trigonal Hf$_2$Ta$_2$TiSe$_{10}$ in P3m1 by PBE+D3(BJ) -> formation energy per atom -1.05 eV per atom
tetragonal Li$_2$VOF$_3$ in P4$_1$ by PBE+U -> magnetic moment 0.29 μ_B/atom
tetragonal AlNbO$_4$ in P-4m2 by WC -> volume 9.8 Å3/atom
WTe$_2$, two-dimensional structure, both in-plane lattice constants changed by +0.5% by HSEsol (remark: doubtful: the step to a band edge, which was taken from another method's bands, may not hold here) -> ionization potential 5.12 eV
tetragonal Pb$_2$ZrTiO$_6$ in P4mm by PBE -> volume 14.3 Å3/atom
tetragonal Ge$_3$C in P-4m2 by revPBE -> incompressibility 81 GPa
orthorhombic RuCoPdSi$_6$ in Imm2 by LAK (remark: doubtful: it includes the strain energy of another functional's geometry) -> formation energy per atom -0.16 eV per atom
trigonal Mg$_8$S$_7$Se in P3m1 by LDA -> theoretical density 2.322 g cm⁻³, average nearest-neighbor distance ⟨d$_{NN}$⟩ 2.427 Å, unit-cell parameter a 3.983 Å, cell length c 25.91 Å, mean distance between the magnesium site and the 4 closest atoms 2.436 Å
monoclinic BiSbSeTe$_2$ in P2$_1$/m, +1.6% biaxial strain parallel to (010) by PBE+D3(BJ) -> volume 31.7 Å3/atom
γ-TiCu in P4/nmm, 4 GPa by PBE -> change in cell volume -2.837 %
monoclinic Cd$_2$ZnSSe$_2$ in Cm, -1% biaxial strain parallel to (100) by r2SCAN -> maximum first-shell S–neighbour separation r$_{max}$ 2.558 Å, ε$_⊥$ (normal to the (100) plane) 1.158 %
NaSc2AuO4 in C2/m, No. 12 by SevenNet-0 (machine-learned potential) (remark: without LO-TO splitting) -> highest phonon wavenumber at q = 0 (without LO–TO splitting) 685 cm⁻¹
trigonal Ag$_3$In in P-3m1, +2.4% biaxial strain parallel to (0001) by r2SCAN (remark: doubtful) -> ⟨v$_F$⟩ 11.45 10⁵ m/s, E(ε) − E(0) 8.872 meV per atom
TiAgAl2 in P4/mmm by PET-OMat-S (machine-learned potential) (remark: without LO-TO splitting) -> highest phonon wavenumber at q = 0 (without LO–TO splitting) 315 cm⁻¹
wurtzite AlP in P63mc by PBE -> theoretical density 2.307 g cm⁻³, average nearest-neighbor distance ⟨d$_{NN}$⟩ 2.382 Å, unit-cell parameter a 3.886 Å, cell length c 6.379 Å, mean distance between the aluminum site and the 4 closest atoms 2.384 Å; vs lab value: AlP (cubic, F-43m): density = 2.4 g/cm³ (300 K)
diamond-cubic Ge in Fd-3m by PBEsol -> empirically estimated Vickers hardness 7.127 GPa, polycrystalline P-wave velocity 5.003 km s⁻¹, polycrystalline transverse sound velocity 2.999 km s⁻¹, Debye characteristic temperature from elastic data 347.5 K; vs lab value: Vickers hardness = 780 kgf/mm², or 7.65 GPa (diamond), longitudinal speed of sound = 5400 m/s, transverse speed of sound = 3.1 km/s (293 K), Debye temperature = 378 K (diamond, 0 K)
orthorhombic InAlSbAs in Pmm2 by HSE06@PBE -> computed lowest direct band-gap energy E$_{dir}$ 0.776 eV
hexagonal CsLi$_2$CuS$_2$ in P-6m2 by PET-OMat-S (machine-learned potential) -> formation energy per atom -0.14 eV per atom
rhombohedral Bi$_2$Te$_2$S in R-3m, +1.2% biaxial strain parallel to (0001) by PET-OMAD-S+D3(BJ) (machine-learned potential) -> min. optical phonon freq. at Γ (imag. as negative) 43.08 cm⁻¹
trigonal ScYAlN$_3$ in P3m1, at the lattice parameters of ScInAlN$_3$ by HSEsol -> computed band-gap energy 1.10 eV
hexagonal CdSiN$_2$ in P-6m2, at the lattice parameters of ZnSiN$_2$ by HSE06 -> computed band-gap energy 0.00 eV
delta-MoN in P6$_3$mc by PET-MAD-S 1.6 (machine-learned potential) -> volume 10.1 Å3/atom; vs lab value: volume = 10.01 Å³/atom (diffraction)
trigonal CaCd$_2$P$_2$ in P-3m1, 6 GPa by PBE+D3 (remark: doubtful) -> average electron effective mass 0.18 m_0
cubic GaHg in P2$_1$3, at the lattice parameters of AgHg by PBEsol -> density of states N(E) averaged over approximately E$_F$ ± 0.2 eV 0.411 states/eV per atom